DFT results

With HSE06, we obtain for AsNbNi (Pnma) a density of states within about 0.4 eV of the Fermi energy of 0.234 states/eV per atom.
Calculations on Heusler InPd2Zr (110) (6.9 Å thin film) with r²SCAN (remark: doubtful: the k-mesh, or the interpolation on it, may be too coarse) yield a density of states within about 0.2 eV of the Fermi energy of 0.512 states/eV per atom.
With HSE06, we obtain for AlCaSi (100) (I41md) (12.6 Å thin film) a calculated Eg of 0.00 eV. In experiments on bulk AlCaSi (P-6m2), the band gap is 0 eV (a metal, no gap).
Calculations on Ag2Ga2Zn3 (001) (C2/m) (6.5 Å thin film) with GAM yield a density of states within about 0.2 eV of the Fermi energy of 0.305 states/eV per atom.